Crystal & Space group & Case & Method & Remark & Result & experiment \\
\hline
Co3InN & Pm-3m, cubic & - & GGA-PBEsol & - & density of states within about 0.2 eV of the Fermi level 0.645 states/eV per atom; spin polarisation near the Fermi level -30.21 %; largest spin moment on one atom 0.865 μB & - \\
PtNiSi4 & R-3m, rhombohedral & - & WC & - & density of states within about 0.2 eV of the Fermi level 0.316 states/eV per atom & - \\
AgCoP & F-43m & on the lattice of RhCoP & HSE06 & - & density of states within about 0.2 eV of the Fermi level 0.246 states/eV per atom; spin polarisation near the Fermi level 20.46 %; largest spin moment on one atom 1.560 μB & - \\
KGeO6I & P312, trigonal & - & GGA-PBEsol & - & formation energy -1.23 eV/atom & - \\
NbIr3 & Pm-3m, cubic & pressure: 2 GPa & PET-OMAD-S (machine-learned potential) & without LO-TO splitting & highest zone-center phonon frequency 169 cm-1 & - \\
NaAgYInI6 & R3, rhombohedral & under biaxial strain of +2% in the (0001) plane & r²SCAN & - & energy relative to the unstrained cell 2.219 meV/atom; mean in-plane stress, positive in tension 0.449 GPa & - \\
Ag2CuAsTe4 & I-4, tetragonal & - & GGA-PBEsol & - & calculated band gap 0.00 eV & - \\
Ga4PAs2Sb & Pmm2, orthorhombic & in the Al4PAs2Sb lattice & PBE0 & - & calculated smallest direct gap 1.606 eV & - \\
CaMgF4 & I41/a, tetragonal & - & DSH & - & calculated band gap 13.29 eV & - \\
Li2O & Fm-3m & - & LDA & - & calculated band gap 4.89 eV & optical gap = 6.6 eV (optical absorption) \\
InAl2GaAs2Sb2 & Pm, monoclinic & - & r²SCAN & - & volume 27.3 Å³/atom & - \\
Zr3Zn2In & P4/mmm & - & HSE06 & - & density of states within about 0.4 eV of the Fermi level 0.660 states/eV per atom & - \\